r2SCAN run on Cl₂FV (space group Fddd) finished: highest magnetic moment on any atom = 1.55 μ_B, net magnetization = 0.00 T, min(E_non-FM) − E_FM = -3.6 meV per magnetic atom
PBE run on Ir₃Lu (space group Pm3̄m) finished: ΔH_f = -0.46 eV per atom
PBE run on rock-salt LuS (space group Fm-3m) finished: K_0 = 102 GPa
r2SCAN run on AsNbRh (space group Pnma) finished: mean atomic volume = 15.4 Å^3/atom
rev-vdW-DF2 run on vacancy-ordered double perovskite cesium hexabromoplatinate finished: energy of decomposition with release of solid Br = 0.60 eV per Br atom
the learned potential PET-MAD, at its own relaxed structure and not DFT's run on Ba₄CuO₅ (space group P2₁/m) finished: equilibrium volume predicted by a machine-learned interatomic potential = 19.60 Å^3/atom, MLFF-predicted E_form after MLFF relaxation = -2.359 eV per atom, machine-learned force field energy above the hull of competing phases at MLFF-optimised geometries = 81 meV per atom
r2SCAN run on La₃Sb₄Yb₃ (space group P4/nmm) finished: highest magnetic moment on any atom = 0.11 μ_B, net magnetization = 0.00 T, Fermi-level spin polarization magnitude = 43 %, min(E_non-FM) − E_FM = 4.1 meV per magnetic atom
r2SCAN run on NdP₅ (space group P2₁/m) finished: mean atomic volume = 21.6 Å^3/atom
r2SCAN run on NbSeBr (space group C2/m) finished: ΔH_f = -1.07 eV per atom
PBE run on GeO₆Zr₂ (space group P1̄) finished: volumetric mass density = 5.64 g cm⁻³, E_hull (compound itself excluded from the hull) = 25 meV per atom, E_coh = 6.66 eV per atom
r2SCAN+rVV10 run on BaPd₃Zn₅ (space group Cmcm) finished: ΔH_f = -0.43 eV per atom
r2SCAN run on NaLaCo4P4 (space group P4/mmm) (remark: the magnetic order is undecided) finished: net magnetic moment μ = 0.24 μB/atom
r2SCAN+U run on Mn4Ta2O9 (space group P-3c1) finished: highest magnetic moment on any atom = 4.22 μ_B, net magnetization = 0.00 T, min(E_non-FM) − E_FM = -40 meV per magnetic atom; vs measured: ordered moment = 4.8 μB (trigonal corundum-derived, for Mn, 1 K, powder neutron diffraction)
a learned potential, on a structure that the potential relaxed and DFT didn't run on Ni3BeAl3 (space group R-3) finished: volume after relaxation with a machine-learning interatomic potential instead of DFT = 11.42 Å^3/atom, energy of formation ΔE_f from a machine-learned interatomic potential at the geometry optimized with that potential rather than DFT = -0.522 eV per atom, machine-learned force field energy above the hull of competing phases (MLFF-optimised geometry, not optimised by DFT) = 68 meV per atom
PBE run on Na3VSe4 (space group I-43m) finished: net magnetic moment μ = 0.00 μB/atom
HSE06 run on Na₂Se (sodium selenide) (space group P6̄2m) finished: theoretical bandgap energy = 2.36 eV
r2SCAN run on V₂O₅ (vanadium pentoxide) (space group Cc), NSP calculation finished: volumetric mass density = 2.26 g cm⁻³, E_coh = 5.80 eV per atom; vs measured: V2O5 (Pmmn): density = 3.357 g/cm³, cohesive energy = 5.68 eV per atom (atomization enthalpy at 298 K, from measured heats, thermochemical cycle)
PBEsol run on KTe₂Tl (space group I4̄) finished: mean atomic volume = 32.9 Å^3/atom
HSE06 run on CsCu₃S₂ (space group P3̄m1) finished: theoretical bandgap energy = 2.68 eV
PBE run on TaN (space group P-62m) finished: mean atomic volume = 11.5 Å^3/atom; vs measured: volume = 11.34 Å³/atom (diffraction)
HSE06 run on InMo₂NbS₆ (space group P6̄2m) finished: theoretical minimum vertical gap between the valence and conduction bands = 0.97 eV
r2SCAN run on Gd₂NiSi₃ (space group C222₁) finished: mean atomic volume = 18.7 Å^3/atom
r2SCAN+U run on CoCuF₆ (space group Imma) finished: ΔH_f = -1.88 eV per atom
r2SCAN+U run on KMn₂O₄ (space group P2₁) finished: net magnetic moment μ = 0.00 μB/atom